Relaxed structures from a DFT study of Mn on B's site in BAs (F-43m)

They can include metastable forms and reference structures, such as a clean host or a free molecule. Learned potentials proposed many of the starting structures, and made any amorphous part.

A periodic cell (As27B26Mn, charge +1, atomic moments summing to 2.8 μB), relaxed in r2SCAN with forces of up to 0.20 eV/Å left:
54
Lattice="-7.1767 0 7.1767 0 7.1767 7.1767 -7.1767 7.1767 0" pbc="T T T"
B -2.405 0.077 2.405
B -4.774 2.447 2.401
B -7.148 4.813 2.406
As -3.574 3.647 3.587
As -5.97 6.042 3.583
As -8.353 8.428 3.583
B -4.752 0.065 4.77
B -2.372 2.448 4.777
B -7.163 2.472 4.77
B -9.552 4.844 4.784
B -4.774 4.847 4.778
B -7.161 7.235 4.782
As -5.973 3.66 5.97
As -8.358 6.04 5.975
As -3.587 6.046 5.971
As -10.738 8.425 5.968
As -5.966 8.431 5.974
As -8.349 10.809 5.972
B -4.744 2.477 7.133
B -2.404 4.815 7.133
Mn -7.167 0.056 7.204
B -9.597 2.497 7.18
B -11.905 4.8 7.184
B -7.162 4.85 7.177
B -9.549 7.235 7.176
B -4.775 7.238 7.18
B -7.161 9.618 7.179
As -8.364 3.662 8.364
As -10.736 6.033 8.365
As -5.97 6.043 8.371
As -8.356 8.425 8.372
As -3.584 8.44 8.366
As -10.752 10.823 8.377
As -5.963 10.809 8.365
As -13.001 8.573 8.498
As -8.501 13.071 8.498
B -7.178 2.481 9.58
B -9.55 4.847 9.579
B -4.776 4.847 9.568
B -11.92 7.215 9.58
B -7.162 7.236 9.576
B -9.55 9.623 9.566
As -8.351 6.042 10.77
As -10.746 8.434 10.766
As -5.972 8.429 10.77
As -13.145 10.825 10.765
As -8.357 10.82 10.765
As -10.757 13.213 10.768
B -7.161 4.822 11.948
B -9.574 7.229 11.947
B -11.947 9.628 11.962
As -8.501 8.578 13.072
As -13.001 13.07 13.074
As -10.751 10.827 13.155

A periodic cell (As27B26Mn, charge +1, atomic moments summing to 1.1 μB), relaxed in r2SCAN with forces of up to 0.15 eV/Å left:
54
Lattice="-7.1767 0 7.1767 0 7.1767 7.1767 -7.1767 7.1767 0" pbc="T T T"
Mn -7.162 7.236 0.134
B -2.412 0.075 2.42
B -4.77 2.454 2.384
B -7.148 4.814 2.418
As -3.574 3.647 3.577
As -5.97 6.045 3.588
As -8.354 8.426 3.588
B -4.766 0.077 4.766
B -2.376 2.449 4.776
B -7.146 2.459 4.763
B -9.554 4.843 4.79
B -4.772 4.844 4.776
B -7.162 7.235 4.787
As -5.972 3.657 5.967
As -8.358 6.04 5.977
As -3.584 6.045 5.967
As -10.74 8.425 5.967
As -5.967 8.43 5.977
As -8.352 10.813 5.967
B -4.742 2.479 7.131
B -2.406 4.814 7.13
B -9.564 2.46 7.176
B -11.937 4.834 7.176
B -7.162 4.844 7.175
B -9.554 7.235 7.175
B -4.771 7.236 7.175
B -7.162 9.626 7.174
As -8.356 3.649 8.362
As -10.746 6.039 8.362
As -5.968 6.042 8.362
As -8.357 8.428 8.362
As -3.578 8.432 8.362
As -10.751 10.824 8.38
As -5.969 10.822 8.362
As -13.006 8.563 8.48
As -8.495 13.083 8.48
B -7.176 2.479 9.595
B -9.555 4.84 9.561
B -4.779 4.85 9.567
B -11.912 7.219 9.597
B -7.162 7.235 9.561
B -9.546 9.621 9.567
As -8.358 6.037 10.746
As -5.966 8.434 10.746
As -10.735 8.437 10.777
As -13.139 10.834 10.774
As -8.362 10.814 10.774
As -10.765 13.211 10.776
B -7.178 4.834 11.94
B -9.558 7.216 11.943
B -11.947 9.627 11.967
As -8.401 8.479 13.079
As -13.1 13.168 13.079
As -10.751 10.823 13.154

A periodic cell (As64B63Mn, atomic moments summing to 3.5 μB), relaxed in r2SCAN:
128
Lattice="-9.5689 0 9.5689 0 9.5689 9.5689 -9.5689 9.5689 0" pbc="T T T"
B -2.396 0.01 2.394
B -4.786 7.176 2.388
As -3.587 3.588 3.583
As -5.981 5.979 3.584
As -8.37 8.377 3.587
As -10.754 10.77 3.585
B -4.784 0.007 4.78
B -2.392 2.388 4.779
B -4.785 4.781 4.782
B -0.004 4.784 4.784
B -11.956 7.177 4.782
B -7.177 7.176 4.782
B -9.567 9.568 4.782
B -7.176 11.961 4.784
As -5.983 3.586 5.979
As -8.372 5.983 5.979
As -3.588 5.979 5.977
As -10.763 8.376 5.978
As -5.98 8.374 5.977
As -13.156 10.766 5.979
As -8.372 10.764 5.978
As -10.766 13.152 5.976
B -0.003 7.127 7.131
B -7.172 0.006 7.166
B -4.79 2.386 7.176
B -11.964 4.794 7.171
B -7.179 4.784 7.176
B -14.352 7.176 7.177
B -9.569 7.178 7.174
B -4.782 7.177 7.174
B -11.962 9.567 7.175
B -7.175 9.568 7.173
B -9.569 11.956 7.173
B -11.964 14.343 7.171
B -7.176 14.348 7.173
As -8.378 3.593 8.372
As -10.765 5.986 8.369
As -5.981 5.984 8.367
As -13.159 8.375 8.371
As -8.372 8.375 8.368
As -3.587 8.379 8.366
As -15.555 10.767 8.382
As -10.766 10.764 8.369
As -5.979 10.765 8.367
As -13.158 13.151 8.368
As -8.372 13.152 8.368
As -10.766 15.532 8.366
Mn -9.554 0.023 9.562
B -7.141 2.439 9.579
B -9.569 4.791 9.566
B -4.78 4.785 9.56
B -2.423 7.137 9.56
B -11.962 7.178 9.566
B -7.176 7.179 9.565
B -14.355 9.567 9.569
B -9.569 9.567 9.566
B -4.783 9.568 9.563
B -11.962 11.956 9.566
B -7.175 11.957 9.565
B -9.569 14.342 9.566
B -4.786 14.352 9.569
B -7.139 16.698 9.569
As -3.585 10.769 10.749
As -10.763 3.594 10.759
As -13.157 5.984 10.762
As -8.372 5.987 10.761
As -15.551 8.378 10.764
As -10.767 8.374 10.763
As -5.979 8.377 10.759
As -13.158 10.764 10.764
As -8.372 10.765 10.761
As -15.529 13.184 10.761
As -10.766 13.152 10.762
As -5.979 13.152 10.762
As -13.176 15.528 10.757
As -8.369 15.531 10.764
As -17.812 10.9 10.907
As -10.861 17.787 10.865
B -9.557 2.446 12.002
B -11.96 4.786 11.956
B -7.175 4.794 11.96
B -9.569 7.178 11.958
B -4.783 7.178 11.953
B -16.704 9.583 12.002
B -11.962 9.567 11.959
B -7.176 9.568 11.957
B -14.353 11.962 11.959
B -9.569 11.956 11.959
B -4.781 11.956 11.956
B -7.174 14.342 11.961
B -11.96 14.35 11.957
B -9.562 16.701 11.994
As -10.766 5.983 13.152
As -13.158 8.373 13.153
As -8.373 8.375 13.153
As -15.527 10.763 13.177
As -10.768 10.766 13.155
As -5.982 10.767 13.151
As -17.941 13.186 13.177
As -13.159 13.159 13.152
As -8.372 13.152 13.154
As -10.76 15.528 13.174
As -15.546 15.554 13.152
As -13.163 17.939 13.161
B -11.961 7.176 14.35
B -7.179 7.175 14.346
B -14.353 9.571 14.35
B -9.571 9.567 14.348
B -11.964 11.965 14.347
B -9.565 14.354 14.347
B -7.179 11.955 14.354
B -14.353 14.356 14.35
As -10.767 8.377 15.544
As -13.179 10.763 15.522
As -8.386 10.768 15.549
As -15.549 13.157 15.545
As -10.766 13.186 15.524
As -17.944 15.524 15.521
As -13.157 15.556 15.544
As -15.542 17.938 15.537
B -12.001 9.585 16.699
B -14.355 11.962 16.74
B -9.585 12.01 16.701
As -10.897 10.895 17.805
As -17.84 17.772 17.831
As -13.177 13.183 17.937
As -15.527 15.525 17.942
B -12 12.009 19.12

A periodic cell (As64B63Mn, charge +1, atomic moments summing to 2.8 μB), relaxed in r2SCAN:
128
Lattice="-9.5689 0 9.5689 0 9.5689 9.5689 -9.5689 9.5689 0" pbc="T T T"
B -4.786 4.784 0.003
B -2.424 0.023 2.421
B -7.176 4.785 2.391
B -2.39 4.776 2.388
B -9.558 7.154 2.425
B -4.777 7.17 2.393
B -9.571 11.982 2.423
B -7.112 9.562 2.455
As -3.588 3.586 3.586
As -5.979 5.979 3.587
As -8.365 8.374 3.604
As -10.762 10.765 3.6
B -4.785 0.015 4.783
B -2.392 2.394 4.786
B -9.563 4.785 4.779
B -4.784 4.781 4.784
B -0.009 4.784 4.784
B -11.959 7.18 4.787
B -7.174 7.169 4.79
B -9.567 9.566 4.79
B -4.785 9.562 4.781
B -7.176 11.958 4.789
As -5.981 3.585 5.979
As -8.373 5.979 5.983
As -3.588 5.981 5.978
As -10.763 8.374 5.984
As -5.983 8.372 5.981
As -13.152 10.766 5.982
As -8.374 10.765 5.984
As -10.766 13.157 5.982
B -7.147 0.02 7.144
B -4.78 2.392 7.174
B -7.181 4.774 7.177
B -2.391 4.787 7.175
B -14.347 7.179 7.176
B -9.569 7.173 7.178
B -4.788 7.172 7.174
B -11.959 9.568 7.177
B -7.179 9.566 7.177
B -9.568 11.962 7.177
B -4.794 11.96 7.17
B -7.18 14.355 7.177
As -8.383 3.58 8.374
As -10.765 5.978 8.372
As -5.987 5.979 8.368
As -13.151 8.373 8.373
As -8.374 8.371 8.371
As -3.602 8.381 8.362
As -15.535 10.764 8.373
As -10.764 10.766 8.371
As -5.986 10.766 8.37
As -13.152 13.156 8.368
As -8.374 13.158 8.372
As -10.761 15.548 8.372
Mn -9.572 0.041 9.567
B -9.57 4.78 9.567
B -4.782 4.784 9.556
B -16.709 7.153 9.579
B -11.959 7.173 9.568
B -7.18 7.173 9.566
B -2.418 7.163 9.553
B -14.344 9.566 9.569
B -9.569 9.567 9.567
B -4.792 9.568 9.565
B -16.716 11.979 9.564
B -11.958 11.962 9.567
B -7.178 11.962 9.567
B -2.434 11.99 9.56
B -9.568 14.354 9.568
As -10.762 3.58 10.755
As -13.152 5.978 10.763
As -8.375 5.978 10.761
As -15.531 8.374 10.771
As -10.765 8.371 10.761
As -5.987 8.374 10.759
As -13.152 10.766 10.762
As -8.374 10.767 10.761
As -3.601 10.768 10.757
As -15.532 13.172 10.77
As -10.763 13.158 10.761
As -5.983 13.157 10.763
As -13.174 15.538 10.765
As -8.373 15.546 10.763
As -17.782 10.85 10.927
As -10.883 17.826 10.897
B -7.177 4.786 11.959
B -9.57 7.173 11.956
B -4.79 7.18 11.956
B -11.959 9.567 11.957
B -7.179 9.569 11.956
B -14.347 11.958 11.96
B -9.568 11.961 11.957
B -4.788 11.962 11.96
B -11.957 14.357 11.956
As -10.766 5.979 13.149
As -8.375 8.374 13.149
As -10.765 10.767 13.149
As -13.154 8.371 13.152
As -15.518 10.765 13.187
As -5.985 10.767 13.151
As -17.935 13.172 13.174
As -13.156 13.163 13.151
As -8.371 13.156 13.152
As -15.55 15.55 13.152
As -10.765 15.536 13.174
As -13.176 17.936 13.173
B -11.961 7.172 14.346
B -7.178 7.178 14.343
B -9.571 9.567 14.343
B -11.965 11.961 14.342
B -7.177 11.96 14.349
B -14.354 14.356 14.35
As -10.771 8.378 15.534
As -13.192 10.766 15.512
As -8.379 10.767 15.535
As -15.552 13.162 15.547
As -10.771 13.176 15.524
As -17.939 15.537 15.528
As -13.156 15.551 15.546
As -15.532 17.935 15.529
B -9.578 7.162 16.716
B -12.026 9.572 16.677
B -9.579 11.988 16.702
B -11.963 14.357 16.741
As -10.927 10.863 17.779
As -17.809 17.824 17.824
As -13.18 13.175 17.93
As -15.529 15.534 17.937

A periodic cell (As64B63Mn, atomic moments summing to 3.5 μB), relaxed in r2SCAN with forces of up to 0.11 eV/Å left:
128
Lattice="-9.5689 0 9.5689 0 9.5689 9.5689 -9.5689 9.5689 0" pbc="T T T"
As -3.589 3.59 3.587
As -5.982 5.981 3.585
As -8.373 8.374 3.59
As -10.766 10.769 3.591
B -4.783 0.003 4.78
B -2.394 2.394 4.785
B -9.563 4.787 4.78
B -4.787 4.786 4.784
B -0.003 4.786 4.782
B -11.959 7.18 4.779
B -7.178 7.176 4.783
B -9.571 9.571 4.782
B -4.786 9.564 4.781
As -5.984 3.587 5.981
As -8.373 5.982 5.98
As -3.588 5.982 5.98
As -10.764 8.374 5.979
As -5.982 8.371 5.978
As -13.159 10.766 5.98
As -8.373 10.764 5.978
As -10.766 13.157 5.981
B -4.789 2.39 7.178
B -7.179 4.785 7.176
B -2.391 4.786 7.177
B -9.569 7.178 7.175
B -4.786 7.178 7.175
B -11.962 9.569 7.173
B -7.176 9.57 7.173
B -9.568 11.96 7.173
As -8.376 3.591 8.373
As -10.764 5.98 8.37
As -5.983 5.982 8.369
As -13.157 8.37 8.368
As -8.373 8.374 8.369
As -3.593 8.375 8.37
As -15.555 10.755 8.37
As -10.765 10.764 8.368
As -5.98 10.764 8.37
As -13.156 13.154 8.369
As -8.371 13.155 8.368
As -10.757 15.548 8.368
Mn -9.538 0.008 9.536
B -7.15 2.418 9.568
B -14.354 4.786 9.567
B -9.57 4.787 9.568
B -4.783 4.787 9.56
B -11.961 7.177 9.564
B -7.178 7.179 9.566
B -2.414 7.152 9.564
B -14.353 9.567 9.564
B -9.569 9.569 9.567
B -4.785 9.57 9.568
B -11.961 11.959 9.565
B -7.176 11.961 9.565
B -9.568 14.348 9.564
As -10.767 3.597 10.764
As -13.159 5.983 10.762
As -8.373 5.983 10.762
As -15.55 8.37 10.754
As -10.766 8.371 10.762
As -5.981 8.374 10.762
As -13.157 10.762 10.76
As -8.371 10.765 10.762
As -3.595 10.769 10.762
As -15.53 13.175 10.762
As -10.763 13.153 10.759
As -5.983 13.157 10.762
As -13.171 15.534 10.762
As -8.37 15.547 10.754
As -17.835 10.902 10.91
As -10.89 17.844 10.886
B -9.567 2.441 12.005
B -11.963 4.79 11.959
B -7.178 4.786 11.957
B -14.355 7.179 11.956
B -9.569 7.178 11.958
B -4.782 7.18 11.957
B -16.713 9.57 11.99
B -11.961 9.568 11.957
B -7.177 9.569 11.96
B -2.431 9.57 11.996
B -14.35 11.96 11.956
B -9.569 11.959 11.958
B -4.789 11.964 11.96
B -11.958 14.351 11.955
B -7.18 14.354 11.957
B -9.565 16.722 11.978
As -15.546 15.547 13.149
As -10.766 5.983 13.156
As -13.158 8.372 13.154
As -8.372 8.37 13.155
As -15.529 10.765 13.173
As -10.766 10.763 13.153
As -5.983 10.766 13.156
As -17.948 13.185 13.182
As -13.156 13.157 13.151
As -8.373 13.154 13.153
As -10.764 15.535 13.166
As -13.179 17.949 13.176
B -7.171 7.172 14.344
B -9.569 9.567 14.347
B -16.747 11.962 14.35
B -11.961 11.962 14.347
B -14.351 14.352 14.348
B -11.96 7.18 14.352
B -7.181 11.959 14.354
As -10.757 8.371 15.547
As -13.177 10.764 15.525
As -8.375 10.754 15.55
As -15.549 13.153 15.545
As -10.765 13.175 15.528
As -17.941 15.523 15.52
As -13.152 15.549 15.543
As -15.523 17.94 15.521
B -11.994 9.57 16.709
B -14.353 11.963 16.743
B -9.57 11.986 16.716
B -16.741 14.347 16.738
B -11.962 14.354 16.743
B -19.122 16.694 16.693
B -14.347 16.741 16.738
B -16.7 19.119 16.695
As -10.914 10.901 17.833
As -17.806 17.789 17.801
As -13.184 13.184 17.946
As -15.525 15.523 17.938
B -12.008 12.01 19.133
B -16.697 16.695 19.118

A periodic cell (As64B63Mn, charge -1, atomic moments summing to 4.2 μB), relaxed in r2SCAN:
128
Lattice="-9.5689 0 9.5689 0 9.5689 9.5689 -9.5689 9.5689 0" pbc="T T T"
As -3.586 3.588 3.588
As -5.981 5.983 3.587
As -8.374 8.377 3.583
As -10.762 10.763 3.584
B -9.572 4.786 4.785
B -4.783 4.786 4.785
B -11.963 7.176 4.787
B -7.18 7.182 4.784
B -9.569 9.569 4.784
B -11.956 11.959 4.785
B -7.175 11.963 4.787
As -5.98 3.588 5.983
As -8.371 5.979 5.979
As -3.585 5.983 5.983
As -10.765 8.373 5.98
As -5.978 8.372 5.98
As -13.159 10.766 5.978
As -8.374 10.764 5.981
As -10.764 13.161 5.979
B -11.962 4.786 7.176
B -7.179 4.785 7.181
B -14.351 7.176 7.175
B -9.568 7.177 7.176
B -4.782 7.182 7.182
B -11.962 9.57 7.176
B -7.176 9.569 7.176
B -14.352 11.959 7.181
B -9.569 11.963 7.176
B -4.786 11.963 7.176
B -11.955 14.357 7.182
B -7.175 14.352 7.176
As -8.374 3.583 8.375
As -10.764 5.98 8.373
As -5.977 5.98 8.373
As -13.157 8.373 8.373
As -8.371 8.372 8.373
As -3.581 8.377 8.376
As -15.553 10.764 8.374
As -10.765 10.766 8.373
As -5.98 10.764 8.374
As -13.159 13.161 8.373
As -8.373 13.158 8.374
As -10.761 15.558 8.376
Mn -9.567 0.001 9.569
B -14.353 4.786 9.566
B -9.568 4.784 9.569
B -11.961 7.177 9.569
B -7.175 7.176 9.569
B -14.354 9.569 9.568
B -9.568 9.57 9.569
B -4.782 9.569 9.57
B -16.705 12.002 9.586
B -11.961 11.964 9.569
B -7.175 11.963 9.57
B -14.352 14.355 9.574
B -9.568 14.357 9.57
B -12 16.708 9.587
As -10.762 3.584 10.763
As -13.158 5.98 10.766
As -8.373 5.98 10.765
As -15.555 8.377 10.763
As -10.765 8.373 10.766
As -5.979 8.373 10.765
As -13.157 10.765 10.764
As -8.371 10.766 10.766
As -3.583 10.763 10.763
As -15.527 13.179 10.76
As -10.763 13.159 10.764
As -5.978 13.16 10.767
As -13.178 15.529 10.761
As -8.374 15.558 10.764
As -17.81 10.897 10.895
As -10.896 17.813 10.897
B -11.957 4.785 11.958
B -14.354 7.182 11.958
B -9.568 7.177 11.962
B -16.705 9.588 12.002
B -11.961 9.57 11.962
B -7.174 9.57 11.963
B -19.12 12.002 12.001
B -14.35 11.963 11.962
B -9.567 11.964 11.962
B -4.782 11.959 11.958
B -16.743 14.355 11.963
B -11.962 14.352 11.963
B -7.18 14.357 11.958
B -14.354 16.745 11.964
B -9.586 16.708 12.002
B -12 19.123 12.002
As -10.764 5.98 13.16
As -13.157 8.373 13.159
As -8.372 8.374 13.158
As -15.525 10.762 13.18
As -10.764 10.765 13.158
As -5.977 10.766 13.16
As -17.947 13.18 13.18
As -13.156 13.157 13.157
As -8.371 13.161 13.159
As -10.76 15.528 13.18
As -15.55 15.55 13.157
As -13.178 17.948 13.179
B -11.956 7.182 14.355
B -7.174 7.176 14.351
B -14.352 9.572 14.354
B -9.568 9.57 14.355
B -11.962 11.964 14.352
B -7.179 11.959 14.354
B -19.133 14.355 14.355
B -14.353 14.354 14.354
B -14.353 19.134 14.354
As -13.179 10.763 15.527
As -10.759 13.179 15.528
As -17.945 15.529 15.529
As -15.528 17.948 15.529
As -10.761 8.377 15.556
As -8.373 10.764 15.553
As -15.55 13.156 15.551
As -13.156 15.55 15.551
B -12 9.588 16.706
B -9.584 12.001 16.706
B -19.12 16.708 16.706
B -16.705 19.123 16.706
As -10.893 10.896 17.813
As -17.81 17.814 17.81
As -13.179 13.18 17.947
As -15.527 15.528 17.947
B -12 12.002 19.122
B -16.705 16.708 19.12

A periodic cell (As64B63Mn, charge +1, atomic moments summing to 2.8 μB), relaxed in r2SCAN:
128
Lattice="-9.5689 0 9.5689 0 9.5689 9.5689 -9.5689 9.5689 0" pbc="T T T"
Mn -0.006 0.012 0.005
B -2.426 2.426 0.002
B -4.786 4.787 0.006
B -7.144 7.142 0.005
B -2.428 0.003 2.424
B -0.005 2.427 2.423
B -9.562 7.139 2.424
B -7.141 9.561 2.424
As -3.588 3.59 3.584
As -5.98 5.98 3.585
As -8.375 8.373 3.595
As -10.763 10.763 3.592
B -4.785 0.008 4.783
B -7.175 2.393 4.78
B -2.393 2.393 4.781
B -9.559 4.787 4.781
B -4.784 4.785 4.782
B -0.009 4.786 4.783
B -11.961 7.178 4.787
B -7.175 7.176 4.782
B -9.569 9.569 4.786
B -4.786 9.559 4.782
B -7.178 11.96 4.787
As -5.981 3.589 5.979
As -8.372 5.984 5.979
As -3.587 5.981 5.978
As -10.763 8.373 5.982
As -5.984 8.371 5.98
As -13.154 10.767 5.98
As -8.374 10.764 5.982
As -10.766 13.154 5.979
B -7.143 0.006 7.14
B -9.561 2.428 7.139
B -0.008 7.142 7.142
B -2.427 9.56 7.139
B -4.783 2.393 7.172
B -11.96 4.787 7.176
B -7.175 4.788 7.172
B -2.394 4.782 7.171
B -14.35 7.178 7.176
B -9.568 7.176 7.176
B -4.786 7.175 7.172
B -11.96 9.569 7.175
B -7.178 9.568 7.175
B -9.569 11.961 7.175
B -4.788 11.96 7.176
B -7.178 14.349 7.176
As -8.373 3.599 8.37
As -10.763 5.982 8.372
As -5.982 5.983 8.369
As -13.154 8.373 8.372
As -8.374 8.373 8.371
As -3.598 8.371 8.372
As -15.542 10.766 8.372
As -10.765 10.765 8.371
As -5.984 10.764 8.371
As -13.155 13.155 8.369
As -8.374 13.154 8.372
As -10.765 15.539 8.371
B -7.14 2.43 9.56
B -9.568 4.787 9.567
B -4.783 4.787 9.557
B -2.427 7.138 9.56
B -11.96 7.176 9.567
B -7.178 7.176 9.565
B -14.348 9.57 9.565
B -9.569 9.569 9.567
B -4.79 9.567 9.566
B -11.96 11.961 9.565
B -7.176 11.961 9.567
B -9.57 14.348 9.567
As -10.764 3.598 10.761
As -13.157 5.982 10.764
As -8.373 5.983 10.763
As -15.54 8.374 10.76
As -10.766 8.372 10.763
As -5.985 8.372 10.762
As -13.154 10.765 10.762
As -8.372 10.766 10.763
As -3.597 10.763 10.759
As -15.525 13.181 10.765
As -10.765 13.153 10.764
As -5.981 13.156 10.763
As -13.178 15.528 10.768
As -8.373 15.539 10.762
As -17.803 10.899 10.895
As -10.897 17.805 10.894
B -11.962 4.788 11.96
B -7.178 4.786 11.958
B -14.352 7.176 11.959
B -9.57 7.177 11.958
B -4.789 7.177 11.958
B -11.96 9.569 11.957
B -7.177 9.569 11.958
B -14.349 11.962 11.957
B -9.568 11.96 11.959
B -4.785 11.961 11.959
B -11.961 14.348 11.959
B -7.175 14.35 11.96
As -10.766 5.983 13.154
As -13.156 8.373 13.152
As -8.373 8.372 13.152
As -15.528 10.771 13.176
As -10.765 10.765 13.152
As -5.982 10.766 13.153
As -17.939 13.179 13.178
As -13.157 13.156 13.156
As -8.372 13.156 13.154
As -15.549 15.548 13.156
As -10.771 15.529 13.176
As -13.179 17.937 13.177
B -11.962 7.177 14.348
B -7.178 7.177 14.348
B -9.569 9.569 14.345
B -11.96 11.96 14.349
B -14.354 14.352 14.352
As -10.763 8.373 15.537
As -13.18 10.769 15.525
As -8.375 10.764 15.538
As -15.55 13.156 15.548
As -10.768 13.181 15.524
As -17.938 15.529 15.529
As -13.157 15.548 15.548
As -15.529 17.938 15.527
As -10.897 10.898 17.802
As -17.813 17.813 17.811
As -13.181 13.18 17.937
As -15.531 15.53 17.934

A periodic cell (As27B26Mn, charge +1, net moment 3 μB), relaxed in HSE06:
54
Lattice="-7.1767 0 7.1767 0 7.1767 7.1767 -7.1767 7.1767 0" pbc="T T T"
B -2.404 0.079 2.407
B -4.774 2.447 2.4
B -7.147 4.812 2.409
As -3.574 3.647 3.583
As -5.971 6.043 3.585
As -8.353 8.428 3.584
B -4.753 0.065 4.77
B -2.375 2.449 4.779
B -7.164 2.472 4.769
B -9.553 4.844 4.787
B -4.773 4.845 4.779
B -7.163 7.235 4.783
As -5.975 3.66 5.97
As -8.357 6.041 5.974
As -3.586 6.046 5.971
As -10.738 8.424 5.97
As -5.968 8.429 5.973
As -8.349 10.811 5.97
B -4.745 2.477 7.135
B -2.403 4.817 7.135
Mn -7.163 0.059 7.217
B -9.591 2.489 7.179
B -11.91 4.805 7.179
B -7.163 4.85 7.177
B -9.549 7.234 7.178
B -4.776 7.236 7.177
B -7.162 9.62 7.177
As -8.361 3.659 8.362
As -10.739 6.034 8.362
As -5.97 6.044 8.367
As -8.354 8.426 8.368
As -3.585 8.436 8.362
As -10.75 10.824 8.377
As -5.963 10.811 8.361
As -12.987 8.59 8.517
As -8.515 13.057 8.518
B -7.177 2.481 9.586
B -9.55 4.846 9.577
B -4.777 4.849 9.567
B -11.92 7.215 9.584
B -7.162 7.235 9.573
B -9.548 9.621 9.568
As -8.351 6.043 10.765
As -10.744 8.43 10.768
As -5.973 8.428 10.766
As -13.145 10.828 10.766
As -8.356 10.819 10.766
As -10.757 13.217 10.768
B -7.161 4.823 11.945
B -9.572 7.229 11.947
B -11.949 9.626 11.963
As -8.501 8.58 13.057
As -13 13.068 13.057
As -10.751 10.823 13.158

A periodic cell (As27B26Mn, charge +4, net moment 2 μB), relaxed in HSE06 with forces of up to 0.21 eV/Å left:
54
Lattice="-7.1767 0 7.1767 0 7.1767 7.1767 -7.1767 7.1767 0" pbc="T T T"
B -2.427 2.409 0.026
B -4.77 4.75 0.025
B -2.394 0.029 2.382
B -0.04 2.412 2.427
B -7.157 4.781 2.386
B -2.404 4.775 2.394
B -4.768 7.134 2.428
As -3.596 3.584 3.603
As -5.997 5.972 3.616
As -8.381 8.363 3.616
B -2.4 2.396 4.773
B -9.578 4.776 4.803
B -4.784 4.78 4.774
B -0.037 4.751 4.768
B -2.427 7.137 4.769
B -7.186 7.171 4.789
B -4.793 9.564 4.791
As -5.996 3.645 6.004
As -8.381 5.974 5.999
As -3.617 5.979 5.991
As -10.711 8.361 6.001
As -5.991 8.365 5.998
As -8.376 10.74 5.99
Mn -6.233 0.942 6.227
B -2.384 4.796 7.132
B -7.203 4.79 7.194
B -9.567 7.152 7.192
B -4.803 7.171 7.172
B -11.93 9.601 7.193
B -7.188 9.552 7.17
As -8.385 3.587 8.393
As -10.769 5.967 8.393
As -5.988 5.975 8.39
As -8.382 8.365 8.392
As -3.61 8.366 8.382
As -5.994 10.745 8.383
As -10.754 10.778 8.426
As -8.466 13.066 8.463
As -13.09 8.44 8.565
B -4.805 4.787 9.576
B -7.203 7.152 9.556
B -9.568 9.552 9.576
B -4.783 9.574 9.559
As -5.992 8.366 10.711
As -8.385 5.968 10.775
As -10.774 8.372 10.783
As -13.162 10.757 10.782
As -8.402 10.773 10.768
As -10.757 13.128 10.768
B -4.77 7.165 11.93
B -7.198 9.584 11.935
As -8.551 8.441 13.095
As -13.089 12.978 13.094
As -10.777 10.754 13.18

A periodic cell (As27B26Mn, charge +2, net moment 2 μB), relaxed in HSE06:
54
Lattice="-7.1767 0 7.1767 0 7.1767 7.1767 -7.1767 7.1767 0" pbc="T T T"
B -2.42 2.399 0.029
B -4.779 4.756 0.031
B -2.398 0.004 2.396
B -4.783 2.396 2.39
B -0.037 2.405 2.433
B -2.401 4.775 2.412
B -4.774 7.138 2.433
As -3.599 3.58 3.591
As -6.001 5.968 3.603
As -8.386 8.357 3.603
B -2.395 2.394 4.781
B -4.785 4.784 4.782
B -0.039 4.758 4.789
B -2.419 7.139 4.789
B -7.188 7.168 4.803
B -4.795 9.56 4.807
As -6.003 3.651 5.991
As -8.386 5.971 5.988
As -3.607 5.967 5.99
As -10.706 8.354 5.991
As -5.993 8.363 5.989
As -8.389 10.748 5.991
Mn -6.169 1.007 6.217
B -7.208 4.787 7.21
B -2.398 4.781 7.171
B -9.571 7.146 7.211
B -4.796 7.169 7.185
B -11.939 9.592 7.189
B -7.188 9.557 7.186
As -8.391 3.58 8.386
As -10.774 5.962 8.387
As -5.989 5.975 8.375
As -8.383 8.365 8.375
As -3.603 8.36 8.376
As -10.757 10.776 8.403
As -5.999 10.751 8.377
As -8.405 13.124 8.412
As -13.121 8.408 8.53
B -4.806 4.78 9.582
B -7.205 7.15 9.565
B -9.576 9.55 9.58
B -7.178 11.956 9.574
As -5.998 8.359 10.699
As -8.385 5.97 10.775
As -10.773 8.37 10.78
As -13.164 10.759 10.782
As -8.396 10.778 10.751
As -10.754 13.136 10.752
B -7.208 9.584 11.932
B -11.951 14.33 11.933
B -9.583 11.949 11.984
As -8.507 8.424 13.107
As -13.111 13.021 13.114
As -10.776 10.755 13.173

A periodic cell (As27B26Mn, charge +2, net moment 4 μB), relaxed in HSE06 with forces of up to 0.11 eV/Å left:
54
Lattice="-7.1767 0 7.1767 0 7.1767 7.1767 -7.1767 7.1767 0" pbc="T T T"
B -2.385 0.023 2.378
B -4.787 2.392 2.401
B -0.031 2.414 2.428
B -7.161 4.787 2.383
B -2.401 4.778 2.404
B -4.768 7.144 2.426
As -3.597 3.583 3.592
As -5.992 5.973 3.605
As -8.382 8.365 3.606
B -2.399 2.392 4.781
B -9.576 4.778 4.799
B -4.789 4.779 4.782
B -7.185 7.171 4.795
B -2.427 7.152 4.772
B -4.791 9.563 4.789
B -7.195 11.927 4.771
As -6.009 3.643 5.988
As -8.381 5.976 5.986
As -3.613 5.978 5.979
As -10.715 8.348 5.989
As -5.987 8.367 5.983
As -8.377 10.74 5.978
Mn -6.233 0.949 6.266
B -2.372 4.804 7.128
B -4.761 2.42 7.179
B -7.204 4.792 7.206
B -9.566 7.152 7.205
B -4.799 7.172 7.182
B -7.183 9.554 7.182
B -2.432 9.585 7.196
B -4.771 11.922 7.195
As -8.389 3.581 8.378
As -10.776 5.965 8.377
As -5.99 5.98 8.376
As -8.377 8.363 8.376
As -3.61 8.369 8.375
As -5.989 10.743 8.376
As -10.751 10.78 8.412
As -8.438 13.086 8.46
As -13.096 8.439 8.579
B -4.803 4.786 9.572
B -7.2 7.155 9.571
B -9.569 9.552 9.572
As -5.999 8.361 10.724
As -8.383 5.97 10.776
As -10.766 8.368 10.779
As -13.165 10.763 10.779
As -8.4 10.77 10.762
As -10.765 13.129 10.764
B -7.222 9.585 11.946
B -11.949 14.322 11.946
As -8.536 8.408 13.13
As -13.132 12.99 13.137
As -10.776 10.755 13.168
